{"formula": "alpha-Al2O3", "case": "biaxial ε∥ = -1.2%, (0001) plane", "xc": "optB88-vdW", "hole mass (harmonic mean over directions) [m_e]": 3.402, "energy relative to the unstrained cell [meV/atom]": 4.221, "mean in-plane stress, positive in tension [GPa]": -6.509}
{"formula": "tetragonal O4Sn3Zn", "sg": "P4mm, No. 99", "xc": "LDA", "volume [Å³ per atom]": 16.4}
{"formula": "LiMgPO4", "sg": "Pnma", "xc": "PBE", "remark": "doubtful: it includes the strain energy of another functional's geometry", "formation energy [eV per atom]": -2.57}
{"formula": "orthorhombic ordered Ta0.5Nb0.5P", "sg": "Imm2, No. 44", "case": "biaxial ε∥ = +3%, (001) plane", "xc": "PBEsol", "remark": "without LO-TO splitting", "highest zone-center phonon [cm⁻¹]": 390}
{"formula": "Cs2LiSbCl6", "sg": "P4/mmm", "case": "P4/mmm order with 33% unlike pairs", "xc": "PBE", "calculated band gap [eV]": 0.50}
{"formula": "trigonal C2Na2Pd", "sg": "P-3m1, No. 164", "xc": "r2SCAN", "shear modulus (Hill average) [GPa]": 21.52, "Young's modulus (Hill average) [GPa]": 56.36, "elastic constant C11 [GPa]": 50.07, "elastic constant C12 [GPa]": 22.14, "elastic constant C13 [GPa]": 17.06}
{"formula": "orthorhombic ordered Cd0.2Hg0.8S0.2Se0.8", "sg": "Imm2, No. 44", "xc": "PET-MAD-S 1.6 (machine-learned potential)", "volume [Å³ per atom]": 28.9}
{"formula": "PtGe", "sg": "F-43m", "xc": "rSCAN", "density of states within about 0.2 eV of the Fermi level [states/eV per atom]": 0.409, "mean Fermi velocity [10⁵ m/s]": 9.862}
{"formula": "trigonal NbPt3SSe7", "sg": "P3m1, No. 156", "xc": "rev-vdW-DF2", "volume [Å³ per atom]": 21.1}
{"formula": "orthorhombic AgCl2Na", "sg": "Amm2, No. 38", "xc": "PBEsol", "volume [Å³ per atom]": 21.9}
{"formula": "rhombohedral ordered InP0.5Sb0.5", "sg": "R-3m, No. 166", "xc": "PET-OMat-S (machine-learned potential)", "remark": "without LO-TO splitting", "highest zone-center phonon [cm⁻¹]": 172}
{"formula": "vacancy-ordered double perovskite Cs2I6Sn", "xc": "PBEsol", "lattice constant a [Å]": 11.56, "density [g/cm³]": 4.932, "mean distance to the nearest neighbour [Å]": 3.142, "shortest distance from Cs to its first shell of neighbours [Å]": 4.086, "longest distance from Cs to its first shell of neighbours [Å]": 4.086, "experimental value": "a = 11.628 Å (cubic vacancy-ordered perovskite, powder XRD)"}
{"formula": "hexagonal C2Zr3", "sg": "P63/mmc, No. 194", "xc": "LDA", "density of states within about 0.2 eV of the Fermi level [states/eV per atom]": 0.219}
{"formula": "GeSe2", "case": "2D slab", "xc": "PBE", "mean in-plane Young's modulus of the sheet [N/m]": 48.31}
{"formula": "NiAs-type CrTe", "sg": "P63/mmc", "xc": "PET-OMat-S (machine-learned potential)", "volume [Å³ per atom]": 23.3, "experimental value": "volume 21.31 Å³/atom (diffraction)"}
{"formula": "hexagonal CdTe", "xc": "MACE-MPA-0 (machine-learned potential)", "volume [Å³ per atom]": 36.9, "experimental value": "CdTe (F-43m): volume 34.01 Å³/atom (diffraction)"}
{"formula": "orthorhombic GaIn3NSb3", "sg": "Pmm2, No. 25", "xc": "PBEsol", "lowest optical phonon at the zone centre (negative if imaginary) [cm⁻¹]": 28.19}
{"formula": "trigonal Hf3S3Se5Sn", "sg": "P3m1, No. 156", "xc": "PBE+D3(BJ)", "electron effective mass [electron masses]": 0.50}
{"formula": "beta-Ge3N4", "sg": "P63/m, No. 176", "case": "starting from the P63 structure", "xc": "PBEsol", "volume [Å³ per atom]": 12.4}
{"formula": "Sr2TiNbO6", "sg": "P4/mmm", "case": "+1.5% biaxial strain in the (001) plane", "xc": "PBEsol", "lattice constant a [Å]": 4.023, "lattice constant c [Å]": 7.857, "density [g/cm³]": 5.381, "mean distance to the nearest neighbour [Å]": 2.133, "shortest distance from O to its first shell of neighbours [Å]": 1.951, "longest distance from O to its first shell of neighbours [Å]": 2.011}
{"formula": "tetragonal CuS4Y2", "sg": "I4/mmm, No. 139", "xc": "SevenNet-0 (machine-learned potential)", "lowest optical phonon at the zone centre (negative if imaginary) [cm⁻¹]": -103.3}
{"formula": "orthorhombic Al6TiW", "sg": "Cmmm, No. 65", "xc": "SCAN", "volume [Å³ per atom]": 15.0}
{"formula": "rhombohedral C2CaCdO6", "sg": "R-3, No. 148", "xc": "LDA", "calculated smallest direct gap [eV]": 4.428}
{"formula": "magnetite (Fe3O4)", "sg": "Fd-3m, No. 227", "case": "at a pressure of 2 GPa", "xc": "PBEsol", "magnetic moment [μB per atom]": 0.57, "experimental value": "Fe3O4 (Fd-3m) at ambient pressure: saturation moment per atom 0.586 μB (approximate)"}